Simulation summary

crystal & space group & case & experimental value & theory & remark & result \\
\hline
chalcopyrite copper indium telluride & - & - & band gap 0.97 eV (single crystal, 293 K, absorption edge from transmission and reflection) & HSE06 & - & calculated band-gap energy 0.99 eV \\
AgCuCdSiTe4 & I-4 & +1% biaxial strain in the (110) plane & - & r²SCAN & without LO-TO splitting & highest Γ-point phonon frequency 341 cm-1 \\
ScBiSe & I4/mmm & - & - & PET-OMat-S (machine-learned potential) & - & lowest optical phonon frequency at Γ (imaginary shown as negative) -30.43 cm-1 \\
aluminum arsenate & Cmmm & - & AlAsO4 (P3121): formation enthalpy -1431.1 kJ/mol (298.15 K) & LDA & - & E_form -2.38 eV atom⁻¹ \\
Ba3SrNb2O9 & P-3m1 & -4.5% biaxial strain in the (10-10) plane & - & SevenNet-0 (machine-learned potential) & - & lowest optical phonon frequency at Γ (imaginary shown as negative) -107.4 cm-1 \\
K2MgGeSe3S & Cm & - & - & GGA-PBEsol & - & E_form -0.98 eV atom⁻¹ \\
Ir6Zn3ZrAl2 & Immm & +0.75% biaxial strain in the (100) plane & - & r²SCAN & - & lattice parameter a 4.292 Å; cell parameter along the b axis 6.157 Å; c lattice constant 12.98 Å; crystallographic density D_x 14.47 g cm⁻³; average nearest-neighbor distance ⟨d_NN⟩ 2.611 Å; minimum first-shell distance around Zr 2.709 Å \\
MgAl2O4 spinel & Fd-3m & -1.2% uniaxial strain along [111] & - & r2SCAN+D3(BJ) & - & E(ε) − E(0) 1.576 meV/atom; longitudinal stress in uniaxial tension (+) or compression (−) -4.495 GPa \\
C49 titanium disilicide & - & +2% biaxial strain in the (100) plane & - & r²SCAN & - & N(E) within ~0.2 eV of E_F 0.252 states/eV per atom; E(ε) − E(0) 9.281 meV/atom; ⟨σ_∥⟩ (tension positive) 5.117 GPa \\
CrNi2Ag & P4/mmm & at 5 GPa & - & HSE06 & without LO-TO splitting & highest Γ-point phonon frequency 307 cm-1 \\
ordered In0.75Al0.25As0.75Sb0.25 & Pmm2 & - & - & LDA & doubtful: the gap is so narrow that the bands may be crossed or inverted & calculated band-gap energy 0.02 eV \\
H2P2ZrO6 & P-3 & - & - & rVV10 & - & E_form -2.24 eV atom⁻¹ \\
Nb5Mo3C4 & Cm & - & - & SG4 & - & N(E) within ~0.4 eV of E_F 0.424 states/eV per atom; mixing enthalpy with respect to P-3m1 Mo2C and P-3m1 Nb2C -29.62 meV/atom \\
ordered Mg0.4Cd0.6S & Imm2 & -1% biaxial strain in the (100) plane & - & r²SCAN & - & ε(0) 7.7 \\
Au2AgSn & P4/mmm & - & - & SCAN & doubtful: it includes the strain energy of another functional's geometry & E_form -0.06 eV atom⁻¹ \\
Nb2Si3C5 & R3m & - & - & OFR2 & - & N(E) within ~0.2 eV of E_F 0.414 states/eV per atom \\
MnIrPtAu & Pmmm & - & - & GGA-PBEsol & not the ground state; without LO-TO splitting & highest Γ-point phonon frequency 210 cm-1 \\
AlClIBr & P1 & - & - & rVV10 & - & highest zone-center phonon frequency of the computed cell 355.3 cm-1; mixing enthalpy with respect to P1 AlClBr2 and P1 AlClI2 6.956 meV/atom \\
V4NbGe4 & I4/m & - & - & PET-OMat-S (machine-learned potential) & - & volume 15.6 Å³ per atom \\
SnHgS2 & P3m1 & +1% uniaxial strain along [11-20] & - & HSE06 & without LO-TO splitting & highest Γ-point phonon frequency 356 cm-1 \\
Li2CdThTe4 & P2/m & - & - & DSH & - & calculated band-gap energy 1.42 eV \\
TiPdGe & F-43m & -0.75% biaxial strain in the (110) plane & - & GGA-PBEsol & - & calculated minimum vertical band gap 1.471 eV \\
In2SiS & R-3m & - & - & r2SCAN-L & - & volume 22.0 Å³ per atom \\
SrPt3In2 & P6/mmm & - & - & SCAN & - & E_form -0.78 eV atom⁻¹ \\